Computed values

When Ag2PdSn (Pm) (-0.8% uniaxial strain along [100]) is calculated with DFT-PBEsol, the volume is 17.3 Å³ per atom.

Experimentally, MoP (P-6m2) has a volume of 14.35 Å³/atom (diffraction). We ran DFT-PBEsol on MoP (P-6m2) and found that its volume is 14.1 Å³ per atom.

When AuCu6 (R-3m, #166) (uniaxially strained by -0.5% along [0001]) is calculated with GFN1-xTB (tight binding), the volume is 14.9 Å³ per atom.

In the lab, BiScO3 (C2) shows a volume of 13.73 Å³/atom (diffraction). We ran LAK on BiScO3 (Pm-3m) and found that its volume is 13.7 Å³ per atom.

When Ge3Br2I4 (P-3m1, #164) (-2% isotropic strain within the (0001) plane) is calculated with rev-vdW-DF2, the volume is 32.9 Å³ per atom.

As measured, CoPt (P4/mmm) at ambient pressure has a volume of 13.34 Å³/atom (diffraction). When CoPt (R-3m) (at 4 GPa) is calculated with PET-OMat-S (machine-learned potential), the volume is 13.3 Å³ per atom.

Measurements on unstrained AlCu (C2/m) find a volume of 14.03 Å³/atom (diffraction). When AlCu (R-3m, #166) (+1.6% isotropic strain within the (10-10) plane) is calculated with DFT-PBE, the volume is 14.0 Å³ per atom.

When VTaNbC3 (C2/m, #12) (C2/m ordering, 67% unlike pairs) is calculated with DFT-r2SCAN, the volume is 10.5 Å³ per atom.